Calculated properties

Sr₂TiSnO₆ (strontium titanium tin oxide) [I4/m, no. 87]
functional: HSE06
calculated direct gap E_g,dir: 4.473 eV

yttrium niobate [Cmmm, no. 65], external pressure of 5 GPa
functional: GW (G₀W₀@PBE)
calculated electronic band gap: 3.57 eV
experimental value: YNbO4 (C2/c) at ambient pressure: band gap 4.1 eV (powder, absorption edge and luminescence excitation)

ordered Ta₀.₅Nb₀.₅N [Pmm2, no. 25], biaxially strained by +2% in the (010) plane
functional: PET-OMat-S (machine-learned potential)
V/N: 11.4 Å3/atom

β-gallium nitride
functional: GGA-PBE
formation enthalpy: -0.40 eV/atom
experimental value: GaN (P63mc): formation enthalpy -160 kJ/mol, or -0.85 eV/atom

1T-SnSSe, biaxially strained by -0.5% in the (0001) plane
functional: PBEsol+D3(BJ)
calculated direct gap E_g,dir: 1.221 eV

Pt₂Al₃ intermetallic [P-3m1, no. 164], (0001) in-plane biaxial strain of -2.4%, no out-of-plane cell relaxation
functional: GGA-PBEsol
lowest Γ-point phonon frequency excluding acoustic modes (imaginary reported as negative): 123.9 cm-1

Ta₂S₅ (tantalum sulfide) [Pmm2, no. 25]
functional: MACE-MPA-0 (machine-learned potential)
formation enthalpy: -0.60 eV/atom

Li₅AgO₂S [P4/mmm, no. 123], +0.75% [100] uniaxial strain
functional: PBE0@PBE
calculated electronic band gap: 4.26 eV

HfZr2CrF12 [R-3m], on the lattice of HfZr2MoF12
functional: GGA-PBEsol
net spin moment: 0.18 μB/atom

corundum-type indium oxide
functional: GGA-PBEsol
unit cell dimension a: 5.512 Å
c lattice constant: 14.54 Å
density: 7.231 g cm⁻³
mean nearest-neighbor separation: 2.131 Å
experimental value: a = 5.483, c = 14.493 Å (powder XRD), density 7.311 g/cm³ (hexagonal)

ordered ScIn₀.₅Al₀.₅O₃ [R3, no. 146], (0001) in-plane biaxial strain of +2%, no out-of-plane cell relaxation
functional: GGA-PBEsol
electron effective mass m*: 0.48 m_0

wurtzite SiGe [P63mc]
functional: GFN1-xTB (tight binding)
lowest Γ-point phonon frequency excluding acoustic modes (imaginary reported as negative): 62.07 cm-1

PtPdSi₂ (platinum palladium silicide) [Pmn2₁, no. 31], (001) in-plane biaxial strain of -3%, no out-of-plane cell relaxation
functional: BLYP
electronic DOS in a window of about ±0.2 eV centered on the Fermi energy: 0.271 states/eV per atom

ZrO2 [P42/nmc]
functional: GGA-PBE
remark: without LO-TO splitting
highest optical phonon frequency at Γ: 621 cm-1
experimental value: highest zone-centre phonon 648 cm⁻¹ (tetragonal, powder, Raman spectroscopy)

LiCuIn₂S₄ (lithium copper indium sulfide) [I-4, no. 82]
functional: GGA-PBE
bulk modulus: 49 GPa

wurtzite gallium phosphide [P6₃mc, no. 186]
functional: PBE+D4
lowest Γ-point phonon frequency excluding acoustic modes (imaginary reported as negative): 72.04 cm-1